1. MgPd9Cu2 (P4/mmm), Zn substituting for Cu, 1 in 8: r2SCAN+SOC electronic density of states near the Fermi level (within about 0.4 eV) 0.834 states/eV per atom
2. Ca5Ga2Al (Fmmm), Zn substituting for Ga, 1 in 8: r2SCAN meta-GGA ΔE_sub 0.70 eV
3. hcp metallic silver (P6_3/mmc, No. 194): EAM (force field) mean atomic volume 17.0 Å^3/atom [measured: volume = 17.81 Å³/atom (diffraction)]
4. IrCo2Al4 (R-3m, No. 166): TM (remark: doubtful: it includes the strain energy of another functional's geometry) formation energy -0.54 eV atom⁻¹
5. MgSn2O5 (Cmc2_1, No. 36): SevenNet-l3i5+D3(BJ) (machine-learned potential) formation energy -1.96 eV atom⁻¹
6. Ti2PtNiGe2 (P-4m2, No. 115), bismuth-on-germanium substitution (BiGe), 1 in every 8 substituted: r2SCAN meta-GGA ΔE_sub 1.78 eV
7. Ti6CO2 (P-31m, No. 162): r2SCAN meta-GGA electronic density of states near the Fermi level (within about 0.4 eV) 0.745 states/eV per atom
8. Sr2Ir3PtGa4 (P-4m2, No. 115), neutral platinum antisite on the gallium site (PtGa) (site 1 of 3), supercell size: 30 atoms, reference: pure elements: DFT (PBEsol) energy of formation 1.16 eV